First-principles data

[PET-OMat-S (machine-learned potential)] Zr2TaC3 in P-3m1, no. 164, (10-10) face, film thickness 11.2 Å: E_surf = 3.06 J m⁻²
[EAM (force field)] L12 AgPt3 in Pm-3m: mixing energy relative to Pt and Ag in the Fm-3m structure = 137.7 meV/atom
[DFT (PBE)] NaBeAs in P6_3/mmc, no. 194: calculated direct band gap = 1.696 eV
[DFT (PBE)] NbCr3C4 in C2/m: minimum atomic pair distance r_min = 1.933 Å
[DFT (PBEsol)] WMo2 in Fmmm: average volume per atom = 15.4 A^3/atom
[DFT (PBEsol)] ordered Ga0.75Al0.25N in Cm, no. 8, zinc at the gallium position (Zn_Ga) (site 1 of 3), substituted fraction x = 1/12: lattice constant a = 11.70 Å, b-axis lattice constant = 3.161 Å, cell length c = 5.472 Å, avg. dopant–NN distance (4 neighbors) = 1.993 Å, atomic volume change ΔΩ/Ω0 = 0.203 %
[DFT (PBE)] B31 manganese phosphide: average volume per atom = 12.0 A^3/atom; vs lab value: volume 12.34 Å³/atom (diffraction)
[vdW-DF-C09] monteponite (cadmium(II) oxide), fluorine at the oxygen position (F_O), substituted fraction x = 1/16: N(E) within ~0.4 eV of EF = 0.037 states/eV per atom
[DFT (PBE)] Cs2Pb2IBr5 in I4/mmm, no. 139: transverse elastic wave velocity in the polycrystal = 1.313 km/s, θD from elastic constants = 123.2 K
[PBEsol+D3] Ga2AlAs2Sb in Cm, no. 8, (010) face, film thickness 8.4 Å: electron affinity (EA) = 3.90 eV
[DFT (PBEsol)] tungsten phosphide in P-6m2, no. 187, (11-20) face, film thickness 4.8 Å: work function = 4.53 eV
[PBE+D3(BJ)] cadmium(II) chloride in P-4m2, no. 115, ultrathin sheet, layer count 1 (remark: doubtful): direction-averaged hole mass mh (harmonic mean) = 1.721 m₀
[r2SCAN meta-GGA] iron diantimonide in Pnnm, no. 58, (001) face, film thickness 6.2 Å (remark: doubtful: it includes the strain energy of another functional's geometry): E_surf = 1.24 J m⁻²
[HSE06@PBE] ordered CdSe0.5Te0.5 in R3m, no. 160, (11-20) face, film thickness 6.7 Å: calculated energy gap = 2.17 eV
[DFT (PBEsol)] alpha-cristobalite silicon dioxide in P4_12_12, no. 92, neutral silicon-site vacancy (V_Si), 24-atom simulation cell: total spin magnetic moment of the cell = 4 Bohr magnetons, largest local spin magnetic moment μ_spin = 0.768 Bohr magnetons
[DFT-LDA] ordered Hf0.5Ti0.5Si2 in P-1, no. 2, niobium at the hafnium position (Nb_Hf), substituted fraction x = 1/6: N(E) within ~0.4 eV of EF = 0.308 states/eV per atom